First-principles data

pseudobrookite MgO5Ti2, (001) slab, MgO-terminated, with O beneath, from the bulk band edges
functional: HSE06
electron affinity (EA): 1.8 eV

rhombohedral Sb2Te3, (0001) slab, Te-terminated, with Sb beneath, from the bulk band edges
functional: r2SCAN+rVV10
electron affinity (EA): 4.3 eV

Ba2LaO6Sb (R-3, rhombohedral), (01-12) slab, O-terminated, with 2 Ba beneath, from the bulk band edges
functional: HSE06
electron affinity (EA): -0.9 eV

CsCuLa2Se4 (Cmcm, orthorhombic), (001) slab, CsCuSe-terminated, with Se beneath, from the bulk band edges
functional: HSE06
electron affinity (EA): 2.9 eV

Cd2Hg2MgTe5 (I-4m2, tetragonal), (100) slab, Cd2Hg2MgTe5-terminated, with Cd2Hg2MgTe5 beneath, from the bulk band edges
functional: HSE06
electron affinity (EA): 4.5 eV

Al4O8Ti (C2/m, monoclinic), (71-1) slab, terminated by AlO2 (out of Al4O8Ti), with Al3TiO6 (out of Al4O8Ti) and Al4O8Ti beneath, from the bulk band edges
functional: r2SCAN
electron affinity (EA): 4.8 eV

3R-MoTe2 (R3m), (0001) surface, ending in Te over Mo, from the bulk band edges
functional: HSE06
electron affinity (EA): 3.8 eV
measured: MoTe2 (P63/mmc): electron affinity = 4.14 eV (film, 5.6 nm, UPS valence edge combined with the Tauc gap)

Ba5O21Si8 (C2/c, monoclinic), (100) slab, O-terminated, with Ba beneath, from the bulk band edges
functional: HSE06
electron affinity (EA): 1.0 eV

Ba4O12Ru3Ti (R-3m, rhombohedral), (01-12) slab, BaO2-terminated, with O beneath, from the bulk band edges
functional: r2SCAN
electron affinity (EA): 3.6 eV

Y(SeO3)F (P21/m), (100) surface, ending in F over Se, from the bulk band edges
functional: r2SCAN
electron affinity (EA): 3.0 eV

P2Pd (C2/c, monoclinic), (110) slab, terminated by half a plane of P, with P and Pd beneath, from the bulk band edges
functional: r2SCAN
electron affinity (EA): 5.0 eV

Gd2O7Si2 (P-1, triclinic), (001) slab, O-terminated, with 2 O beneath, from the bulk band edges
functional: r2SCAN
electron affinity (EA): 3.2 eV

B10H10Li2 (P6422, hexagonal), (0001) slab, terminated by 2 H, with Li beneath, from the bulk band edges
functional: HSE06
electron affinity (EA): 1.4 eV

F4FeSn (P-1, triclinic), (100) slab, F-terminated, with Fe beneath, from the bulk band edges
functional: HSE06
electron affinity (EA): 2.5 eV

cubic Be3N2, (110) slab, Be6N4-terminated, with Be2N beneath, from the bulk band edges
functional: HSE06
electron affinity (EA): 1.3 eV

Li16N8OTa2 (R-3, rhombohedral), (10-14) slab, Li2N-terminated, with Li beneath, from the bulk band edges
functional: r2SCAN
electron affinity (EA): 0.1 eV